Calculated properties

The point defect P_S (site 2 of 3) in a sheet of W₂MoS₃Se₃ (substitution level 1/9) was studied in PBEsol, where its lattice constant a equals 3.214 Å, its b lattice parameter equals 16.67 Å, its thickness between the outermost atoms equals 3.425 Å, its mean dopant–neighbour distance over the 3 closest atoms equals 2.414 Å and its per-atom area change ΔA/A_0 equals 0.347 %.
NaAgTiWO₆ (R3) was studied in PBEsol, where its highest Γ-point phonon frequency of the simulation cell equals 904.8 cm-1 and its enthalpy of mixing ΔH_mix from the R3 end members Na₂TiWO₆ and Ag₂TiWO₆ equals 0.109 meV/atom.
Experiment gives TiSi2 (Fddd) a volume of 14.14 Å³/atom (diffraction). C54 TiSi2 (Fddd) was studied in PET-OMat-S (machine-learned potential), where its cell volume per atom equals 14 Å³/atom.
A two-dimensional crystal of ordered AlSe₀.₅S₀.₅ (R3m) (3 layers thick) was studied in PBE+D3(BJ), where its average distance from each atom to its closest neighbor equals 2.382 Å, its thickness between the outermost atoms equals 20.79 Å and its average spacing between neighboring layers equals 7.987 Å.